Within HSE06, a sodium substitutional on magnesium (NaMg) in anti-bixbyite magnesium nitride (1 in 24) is found to have a calculated widest gap near the Fermi level of 1.825 eV, a calculated gap between filled and empty levels of 0.597 eV, a net spin moment of the cell of 1 μB and a largest spin moment on one atom of 0.425 μB. When undoped Mg3N2 (Ia-3) is measured, the band gap is 2.8 eV. A carbon substitutional on nitrogen (CN) (site 1 of 4) in Y3Sc5N8 in C2/m (1 in 16) was studied in HSE06, where its calculated widest gap near the Fermi level equals 0.537 eV and its calculated gap between filled and empty levels equals 0.000 eV. A bismuth substitutional on tantalum (BiTa) in fergusonite yttrium tantalate in C2/c (1 in 4) was studied in DD-r2SCANH, where its calculated widest gap near the Fermi level equals 4.722 eV and its calculated gap between filled and empty levels equals 4.722 eV. In experiments on undoped YTaO4 (C2/c), the band gap is 5.0 eV (transmittance). A scandium substitutional on indium (ScIn) in rh-indium oxide (1 in 16) was studied in HSE06, where its calculated widest gap near the Fermi level equals 2.986 eV and its calculated gap between filled and empty levels equals 2.986 eV. Measurements on undoped In2O3 (corundum (α), R-3c) find an optical gap of 3.7 eV. Within HSE06, a manganese substitutional on zirconium (MnZr) in Th3P4-type zirconium(IV) nitride (1 in 12) (remark: doubtful: the moment doesn't fit the electron count, so bands are partly filled on this k-mesh) is found to have a calculated widest gap near the Fermi level of 0.592 eV, a calculated gap between filled and empty levels of 0.000 eV, a net spin moment of the cell of 3.75 μB and a largest spin moment on one atom of 3.798 μB. Experiment gives undoped Zr3N4 (cubic Th3P4 type, I-43d) a band gap of 1.6 eV (direct; spectroscopy combined with theory, soft X-ray spectroscopy). MgPbSe2 in C2/m was studied in PBEsol (remark: doubtful: it relaxed to a cell whose proportions differ from the given one's by over 8%), where its calculated widest gap near the Fermi level equals 0.587 eV and its calculated gap between filled and empty levels equals 0.587 eV. A lead substitutional on germanium (PbGe) in germanium diiodide in P6_3mc (1 in 8) was studied in MGGAC, where its calculated widest gap near the Fermi level equals 2.640 eV and its calculated gap between filled and empty levels equals 2.640 eV. In the lab, undoped GeI2 (P-3m1) shows a band gap of 2.59 eV (optical measurement). Within PBE0, Sn3GeSi6 in Cm is found to have a calculated widest gap near the Fermi level of 1.080 eV and a calculated gap between filled and empty levels of 1.080 eV. La2TaNbO8 in C2 was studied in PBEsol, where its calculated widest gap near the Fermi level equals 3.673 eV and its calculated gap between filled and empty levels equals 3.673 eV. A neutral K vacancy in KAgSe in P4/nmm (24-atom cell) was studied in optB88-vdW, where its calculated widest gap near the Fermi level equals 0.535 eV and its calculated gap between filled and empty levels equals 0.000 eV. Within HSE06, a titanium substitutional on indium (TiIn) in chalcopyrite silver indium sulfide in I-42d (1 in 10) (remark: doubtful) is found to have a calculated widest gap near the Fermi level of 1.218 eV. As measured, undoped AgInS2 (chalcopyrite, I-42d) has a band gap of 1.9 eV (direct, at unspecified low temperature, electroreflectance). A selenium substitutional on oxygen (SeO) (site 2 of 2) in bismuth phosphate in Cmcm (6.25% Se) was studied in r²SCAN (remark: doubtful: the cell isn't fully relaxed), where its calculated widest gap near the Fermi level equals 3.745 eV and its calculated gap between filled and empty levels equals 3.745 eV. Measurements on BiPO4 (P21/c) find an optical gap of 3.8 eV (from a Tauc plot for an indirect gap, at an unstated temperature, by diffuse reflectance, on a powder). In5AlP4Sb2 in Pmm2 was studied in HSE06, where its calculated widest gap near the Fermi level equals 0.743 eV and its calculated gap between filled and empty levels equals 0.743 eV. Within HSEsol, a selenium substitutional on sulfur (SeS) in KNaS in Pnma (1 in 8) is found to have a calculated widest gap near the Fermi level of 3.517 eV and a calculated gap between filled and empty levels of 3.517 eV. Within GW (G0W0@r2SCAN), Ag2B2S3Se in C2 is found to have a calculated widest gap near the Fermi level of 2.661 eV and a calculated gap between filled and empty levels of 2.661 eV. Within r²SCAN, a neutral oxygen vacancy defect (VO) (next to 1 Ca, 1 Mg and 2 Sc) in CaMgSc4O8 in R3m (28-atom cell) is found to have a calculated widest gap near the Fermi level of 2.936 eV and a calculated gap between filled and empty levels of 1.050 eV.